DFT results

orthorhombic Sc3Ga2N5(001) slab [Immm, orthorhombic], 7.7 Å slab / HSE06 / calculated direct gap Eg,dir 0.913 eV
rhombohedral FeIr2Pd(11-20) slab [R-3m, rhombohedral], 5.4 Å slab / r2SCAN / workfunction 4.95 eV
monoclinic Ga4Se3S [C2/m, monoclinic], two-dimensional (2D) nanosheet, 1-layer slab / HSE06+BSE / lowest direct exciton binding energy 0.623 eV
hexagonal Zn7Al [P-6m2, hexagonal] / PBEsol / mean density of states in a window of roughly ±0.4 eV centred on EF 0.242 states/eV per atom
cubic VPd3 [Pm-3m, cubic], Ag_V defect, 1 of 8 replaced / r2SCAN / substitutional energy 0.55 eV
CoCrS2Br2 [P21/m] / rev-vdW-DF2 (remark: without LO-TO splitting) / highest-frequency Γ mode without LO–TO splitting 381 cm^-1
tetragonal Pt2NiZn [P4/mmm, tetragonal], Co_Ni defect, 1 of 8 replaced / r2SCAN (remark: doubtful: the cells may be in different spin or electronic states, so their differences needn't come from the stated change) / substitutional energy -0.75 eV
tetragonal RuPt3(110) slab [P4/mmm, tetragonal], 5.8 Å slab / HSE06 / calculated electronic band gap 0.00 eV
hexagonal YNiP [P63/mmc, hexagonal] / AM05 / mean density of states in a window of roughly ±0.4 eV centred on EF 0.489 states/eV per atom
orthorhombic Cd5ZnS4Se2 [Pmm2, orthorhombic], In_Cd defect (next to 2 S and 2 Se), 1 of 20 replaced / r2SCAN / calculated largest spacing between adjacent energy levels near the Fermi level 1.264 eV / calculated energy of the lowest unoccupied state relative to the highest occupied state 0.000 eV
Th3P4-type trizirconium tetranitride, Rh_Zr defect, 16.7% Rh-doped / r2SCAN / total spin magnetic moment of the cell 0.984 Bohr magnetons / largest local spin magnetic moment μ_spin 0.445 Bohr magnetons
Mg3Pd4Sb [R-3m], As substituting for Sb, 1 in 4 / BEEF-vdW (remark: doubtful: it includes the strain energy of another functional's geometry) / substitutional energy 0.42 eV
tetragonal Ti2MoGa2 [P4/mbm, tetragonal] / HSE12s / mean density of states in a window of roughly ±0.2 eV centred on EF 0.504 states/eV per atom
tetragonal Y4In3GaAl8 [I4/mmm, tetragonal] / HSE06 / calculated electronic band gap 0.00 eV
monoclinic Cs2Po5(001) slab [C2/m, monoclinic], 10.6 Å slab / PBEsol / electron affinity χ 2.93 eV
rhombohedral KCd2Zn2As3 [R-3m, rhombohedral] / PET-MAD-S 1.6 (machine-learned potential) / Hill shear modulus 22.47 GPa / Young's modulus E in the Hill approximation 57.43 GPa / stiffness matrix element C11 95.19 GPa / stiffness matrix element C12 32.21 GPa / stiffness matrix element C13 20.32 GPa / stiffness matrix element C33 62.95 GPa
triclinic Ag7Cu2(100) slab [P-1, triclinic], 14.4 Å slab / HISS (remark: doubtful: a label or description may not fit the structure that was computed) / mean density of states in a window of roughly ±0.2 eV centred on EF 0.213 states/eV per atom
tetragonal Ca2Au3Ga4Al [P-4m2, tetragonal], O_i× defect, pure-element reservoirs, 30-atom supercell / r2SCAN / E_f -3.31 eV
TiVO4 [Pca21] / MACE-MPA-0 (machine-learned potential) / Hill shear modulus 67.00 GPa / Young's modulus E in the Hill approximation 176.9 GPa / ν (Hill average) 0.320
Mo2SnSe6 [Cm], neutral Sn-on-Mo antisite (site 2 of 2), 27-atom cell / LDA (remark: doubtful: the cells may differ in a second way, such as a distortion that only some of them made, so their differences needn't come from the stated change) / mean density of states in a window of roughly ±0.4 eV centred on EF 0.318 states/eV per atom
monoclinic Y2Sc2In3N7 [C2/m, monoclinic] / SOGGA11 / calculated largest spacing between adjacent energy levels near the Fermi level 0.828 eV / calculated energy of the lowest unoccupied state relative to the highest occupied state 0.828 eV
monoclinic Ti2NiAs(010) slab [P21/m, monoclinic], 7.1 Å slab / r2SCAN / E_surf 2.02 J/m^2
MnFeAs [P-62m], (10-10) surface, 21.4 Å film / HISS / net spin moment 2.12 μB/atom
CuAgN2C2O2 [P-1] / HSE06+D3(BJ) / absorption edge at α = 10 μm⁻¹ 3.811 eV / optical reflectivity at a wavelength of 589 nm 13.96 % / RI at 589 nm 2.193 / extinction coefficient at 589 nm 0.000 / RI at 193 nm 1.741 / extinction coefficient at 193 nm 1.450
Au8Sn [I4/mmm], (100) surface, 8.8 Å film / LDA (remark: doubtful: it includes the strain energy of another functional's geometry) / E_surf 1.66 J/m^2
Ba2Sr4MgIn [P4mm] / optB88-vdW / mean density of states in a window of roughly ±0.4 eV centred on EF 1.129 states/eV per atom
Bi2Sb2Se3Te3, neutral Sb-on-Te antisite (6-fold site) in a sheet, 20-atom cell / LAK / ionization potential (IP) 5.22 eV
ZrTiSe4 [P2/m], Ag substituting for Zr, 1 in 4 / r²SCAN+rVV10 / mean density of states in a window of roughly ±0.4 eV centred on EF 0.293 states/eV per atom
orthorhombic Pd3Sb2(010) slab [Ibam, orthorhombic], 16.3 Å slab / r²SCAN+rVV10 / mean density of states in a window of roughly ±0.2 eV centred on EF 0.386 states/eV per atom
Al4PAs2Sb [Amm2] / r2SCAN / lattice parameter a 4.067 angstrom / b-axis lattice constant 8.139 angstrom / lattice constant c 11.51 angstrom
hexagonal Au5Ag [P-6m2, hexagonal], Ga_Au defect (site 3 of 3), 20% Ga-doped / r2SCAN / lattice parameter a 2.949 angstrom / lattice constant c 13.76 angstrom / average nearest-neighbor distance at the 12-coordinate dopant site 2.839 angstrom / atomic volume change ΔΩ/Ω0 -1.228 %
heazlewoodite (trinickel disulphide) / LDA / volume per atom 12.5 Å³/atom; vs experimental value: volume = 13.50 Å³/atom (diffraction)